{"formula": "In₂AlAsSb₂ (100) surface", "sg": "I-4m2", "case": "8.8 Å thick layer", "xc": "MS-B86bl", "electron affinity [eV]": 3.74}
{"formula": "Zr₆CoSn₂", "sg": "P-62m", "xc": "DFT-r2SCAN", "lattice constant a [Å]": 7.973, "lattice constant c [Å]": 3.501, "expt.": "a = 7.973, c = 3.45 Å (polycrystal, powder X-ray diffraction)"}